Compound & Symmetry & Case & Theory & Remark & Result & observed \\
\hline
cubic perovskite BaSnO₃ & - & - & RPBE & doubtful: the gap is so narrow that the bands may be inverted & hole conductivity effective mass (directional harmonic mean) 1.026 m₀ & - \\
VMoN₂ & P-3m1 & +1% uniaxial strain along [0001] & rSCAN & - & mean density of states in a window of roughly ±0.2 eV centred on E_F 0.484 states/eV per atom; Fermi velocity averaged over the Fermi surface 4.918 10⁵ m/s & - \\
Ti₄IrNi₃ & P4/mmm & - & MACE-MPA-0 (machine-learned potential) & without LO-TO splitting & maximum zone-center phonon frequency (no LO-TO splitting) 285 cm^-1 & - \\
K2PdC2 & P-3m1 & - & DFT (LDA) & - & computed smallest valence-to-conduction band gap at the same k-point 1.469 eV & smallest direct gap 2.55 eV (powder, diffuse reflectance) \\
rocksalt LaAs & - & -0.5% biaxial strain in the (110) plane & PBE+D4 & - & V/N 28.8 Å3/atom & unstrained LaAs (Fm-3m): volume 28.72 Å³/atom (diffraction) \\
Ge₃N₄ & I-43d & +2.4% uniaxial strain along [110], other dimensions held & HSE06@PBE & - & computed bandgap 2.94 eV & - \\
BaSrHf2O6 & Amm2 & - & DFT-PBE & - & unit cell dimension a 8.356 Å; lattice parameter b 5.909 Å; cell parameter along the c axis 5.909 Å; density 7.717 g/cm³; average nearest-neighbor distance ⟨d_NN⟩ 2.249 Å & - \\
anhydrite (CaSO₄) & Cmcm & +0.5% biaxial strain in the (100) plane & DFT-PBEsol & - & energy relative to the unstrained structure 0.145 meV atom⁻¹; average in-plane stress (tensile positive) 0.842 GPa & - \\
InScO3 & P63/mmc & - & DFT-PBE & doubtful & optical anisotropy Δn (n_e − n_o) -0.016 & - \\
Ti4S3SeTe4 & P3m1 & - & rev-vdW-DF2 & - & V/N 23.7 Å3/atom & - \\
CaTiS₃ & P4mm & - & SevenNet-0 (machine-learned potential) & - & V/N 23.8 Å3/atom & - \\
Sc₃In₂N₅ & R-3m & +2% uniaxial strain along [0001] & DFT-PBEsol & - & mean transverse strain ε_trans -0.374 % & - \\
AgCu₂AuSn₂ & I4mm & - & optB88-vdW & - & computed bandgap 0.00 eV & - \\
InAlO₃ & P6₃/mmc & -1.5% biaxial strain in the (0001) plane & DFT-PBEsol & - & conduction-band effective mass 0.27 m₀ & - \\
CaIrO3-type MgGeO₃ & - & - & DFT-PBEsol & - & density 5.252 g/cm³; average nearest-neighbor distance ⟨d_NN⟩ 1.936 Å; unit cell dimension a 2.820 Å; lattice parameter b 9.364 Å; cell parameter along the c axis 6.940 Å; shortest Mg–X distance (X any atom) 2.033 Å & MgGeO3 (ilmenite, R-3): density 4.97 g/cm³ \\
LuYAl₂O₆ & P-3m1 & - & MACE-MPA-0+D3(BJ) (machine-learned potential) & - & V/N 11.5 Å3/atom & - \\
VPtNi & C2/c & -1.2% biaxial strain in the (001) plane & DFT-PBEsol & - & V/N 12.4 Å3/atom & - \\
MgCd₂ZnS₄ & Pmmm & at 3 GPa & DFT-PBE & - & unit cell dimension a 3.742 Å; lattice parameter b 5.291 Å; cell parameter along the c axis 7.476 Å; density 4.967 g/cm³; average nearest-neighbor distance ⟨d_NN⟩ 2.629 Å & - \\
anatase-type ZrO₂ & - & +1.5% uniaxial strain along [001] & GW (G₀W₀@PBEsol) & - & computed smallest valence-to-conduction band gap at the same k-point 6.050 eV & unstrained ZrO2 (monoclinic, P21/c): smallest direct gap 5.3 eV (electron energy loss spectroscopy) \\
ZrTi3O8 & P-4m2 & at 12 GPa & rigid-ion Morse (force field) & - & V/N 11.5 Å3/atom & - \\
C16 Zr2Ni & I4/mcm & +1.6% biaxial strain in the (001) plane, other dimensions held & TPSS & - & computed bandgap 0.00 eV & unstrained Zr2Ni (I4/mcm): band gap 0 eV (a metal, no gap) \\
Mg₂Zn₅O₇ & R3m & - & PBE+D2 & doubtful: it includes the strain energy of another functional's geometry & formation energy -1.83 eV per atom & - \\
hexagonal diamond Sn & - & - & DFT-PBE & doubtful & mean density of states in a window of roughly ±0.2 eV centred on E_F 0.049 states/eV per atom & - \\
CdZn₄O₅ & R3m & - & SevenNet-0 (machine-learned potential) & - & V/N 13.3 Å3/atom & - \\